Crystal, Symmetry, Case, Functional, Remark, Result, experiment
orthorhombic In₂Al₂N₂PAs, "Pmm2, #25", -, r²SCAN+D4, -, DOS near E_F (about ±0.2 eV) 0.144 states/eV per atom, -
rhombohedral NiInF₆, "R-3, #148", [0001] axis strained uniaxially by +1.5%, r2SCAN, -, minimum optical phonon frequency ω_min at the Γ point (imaginary modes negative) 137.1 cm-1, -
rutile GeO₂, -, (110)-plane biaxial strain: -1.5%, PBEsol, -, "minimum optical phonon frequency ω_min at the Γ point (imaginary modes negative) 132.3 cm-1; relative permittivity ε_r (electronic contribution, averaged over directions) 4.315; direction-averaged n(0) 2.077", "unstrained GeO2 (P42/mnm): electronic permittivity = 4.1 (in the basal plane); unstrained GeO2 (tetragonal, rutile, P42/mnm): refractive index = 2.05"
tetragonal LiCsSe, "P4/nmm, #129", -, r2SCAN, -, direction-averaged hole mass m_h (harmonic mean) 1.040 m_0, -
tetragonal ZnMgSe₂, "P-4m2, #115", applied [100]–[001] shear of +0.75%, AK13, -, theoretical bandgap energy 3.4 eV, -
cubic Ir₃Cr, "Pm-3m, #221", (110)-plane biaxial strain: -0.75%, r2SCAN, -, minimum optical phonon frequency ω_min at the Γ point (imaginary modes negative) 128.6 cm-1, -
monoclinic Ba₂O₈I₃Br, "C2, #5", -, SOGGA, doubtful, "relative permittivity ε_r (electronic contribution, averaged over directions) 4.152; direction-averaged n(0) 2.038", -
cubic CoSnGe, "F-43m, #216", -, PET-OMAD-S (machine-learned potential), without LO-TO splitting, ω_max(Γ) 208 cm-1, -
tetragonal Rb₂SeCl₄IBr, "I4mm, #107", (110)-plane biaxial strain: +1.2%, PET-OMat-S (machine-learned potential), -, strain energy 0.421 meV atom⁻¹; average in-plane stress (tensile positive) 0.168 GPa, -
orthorhombic TaVP₂, "Imm2, #44", keeping the VMoP₂ lattice, r2SCAN, doubtful, λ 0.059; electronic mean free path at room temperature 33.09 nm, -
cubic PtBe₅, "F-43m, #216", (001)-plane biaxial strain: -1.2%, HSE12, -, theoretical E_g (direct) 1.188 eV, -
rhombohedral Pb₃Ge₄, "R-3m, #166", -, BEEF-vdW, doubtful: it includes the strain energy of another functional's geometry, ΔH_f 0.3 eV/atom, -
trigonal Pt₂Mo₂Se₇Te, "P3m1, #156", -, rVV10, without LO-TO splitting, ω_max(Γ) 246 cm-1, -
rhombohedral AlInSe₃, "R3c, #161", -, r2SCAN, -, average volume per atom 23 Å³ per atom, -
skippenite (Bi₂Se₂Te), -, (0001)-plane biaxial strain: -1.5%, HSE06+D3(BJ), -, minimum optical phonon frequency ω_min at the Γ point (imaginary modes negative) 46.79 cm-1, -
Ir2Co5NiGe4, Fmm2, -, SevenNet-0 (machine-learned potential), doubtful: the cell is unstable against strain in DFT, G_Hill 13.24 GPa; modulus of elasticity (Hill average) 38.64 GPa; Poisson's ratio ν_H in the Hill approximation 0.460; longitudinal sound velocity v_l (polycrystalline) 4.002 km s⁻¹; polycrystalline shear wave velocity 1.093 km s⁻¹; Debye characteristic temperature from elastic data 158.5 K, -